DFT results

Calculations on C16 Zr2Ni [I4/mcm] with r2SCAN+rVV10 yield a spin moment of nickel of 0.00 Bohr magnetons. In experiments on NiI2 (R-3m), the ordered moment is 1.6 μB (for Ni, at 4.2 K). Calculations on CdCl2-type NiI2 [R-3m] with optB86b-vdW yield a spin moment of nickel of 1.19 Bohr magnetons. In experiments on InMnNi2 (Fm-3m), the ordered moment is 0.2 μB (for Ni, 50 K, neutron powder diffraction) and the ordered moment is 3.7 μB (for Mn, 15 K, XMCD). Calculations on InMnNi2 [Fm-3m] with r2SCAN0 yield a spin moment of nickel of 1.03 Bohr magnetons and a spin moment of manganese of 4.22 Bohr magnetons. With MS2, we obtain for pyrite-type nickel diselenide [Pa-3] a spin moment of nickel of 1.28 Bohr magnetons. When GaMnNi2 (Fm-3m) is measured, the ordered moment is 0.24 μB (L2_1, for Ni, extrapolated to 0 K by fit, polarised neutron scattering) and the ordered moment is 2.74 μB (L2_1, for Mn, extrapolated to 0 K, polarised neutron scattering). Calculations on L21 GaMnNi2 with PBE0 yield a spin moment of nickel of 1.01 Bohr magnetons and a spin moment of manganese of 4.04 Bohr magnetons. As measured, NiS (P63/mmc) has an ordered moment of 1.7 μB (NiAs type, for Ni, low-temperature phase, approximate). Calculations on α-nickel monosulfide [P63/mmc] with optB88-vdW yield a spin moment of nickel of 0.00 Bohr magnetons. When NiWO4 (P2/c) is measured, the ordered moment is 2.25 μB (for Ni, by neutron diffraction, on a single crystal). Calculations on wolframite nickel(II) tungstate with HSE06+D3 (remark: D3 may have made this false) yield a spin moment of nickel of 1.71 Bohr magnetons. With r2SCAN0, we obtain for Ni5Pr [P6/mmm] (remark: 4f moments left out) a spin moment of nickel of 1.19 Bohr magnetons. Measurements on NiCO3 (R-3c) find an ordered moment of 1.9 μB (for Ni, at 4.5 K, by neutron diffraction, on a powder). With optB88-vdW, we obtain for gaspéite (nickel(II) carbonate) a spin moment of nickel of 1.54 Bohr magnetons. As measured, NiTa2O6 (P42/mnm) has an ordered moment of 1.93 μB (for Ni, at 2 K, by neutron diffraction, on a powder). Calculations on nickel tantalate (NiTa2O6) [P42/mnm] with r2SCAN+D4 yield a spin moment of nickel of 1.65 Bohr magnetons. With vdW-DF-cx, we obtain for CaCu5-type lanthanum pentanickel [P6/mmm] a spin moment of nickel of 0.34 Bohr magnetons. With HSE06+D3, we obtain for transjordanite (dinickel phosphide) a spin moment of nickel of 0.00 Bohr magnetons. With r2SCAN+D4, we obtain for L21-AlTiNi2 a spin moment of nickel of 0.00 Bohr magnetons. Measurements on NiCr2O4 (Fddd) find an ordered moment of 1.83 μB (for Ni, 2 K, neutron powder diffraction) and an ordered moment of 1.49 μB (for Cr, 2 K, neutron powder diffraction). With HSE06 hybrid DFT, we obtain for spinel nickel(II) chromite [Fd-3m] a spin moment of nickel of 1.68 Bohr magnetons and a spin moment of chromium of 2.44 Bohr magnetons. Experimentally, Ni2SiO4 (Pnma) has an ordered moment of 2.08 μB (for Ni, 2 K, neutron powder diffraction). With vdW-DF3-opt2, we obtain for nickel(II) orthosilicate (Ni2SiO4) [Fd-3m] a spin moment of nickel of 1.54 Bohr magnetons. With HSE06 hybrid DFT, we obtain for Ni3S4 [Fd-3m] a spin moment of nickel of 1.42 Bohr magnetons.